formula, space group, system, theory, result, expt.
PtBi (platinum monobismuthide), #221, -, MACE-MPA-0 (machine-learned potential), relative energy vs. the P63/mmc polymorph 258.1 meV per atom, -
ScGa3O6, #146, -, DFT (PBE), lowest Γ-point phonon frequency excluding acoustic modes (imaginary reported as negative) 151.6 cm-1, -
tetradymite-type Sb2SeTe2, R-3m, -2% biaxial strain in the (0001) plane, PBE+D3(BJ), V/N 29 Å³ per atom, "unstrained Sb2SeTe2 (R-3m): volume = 30.32 Å³/atom (302 K, diffraction)"
CuH2, #136, -, DFT (PBE), density of states N(E) averaged over approximately E_F ± 0.2 eV 0.158 states/eV per atom, -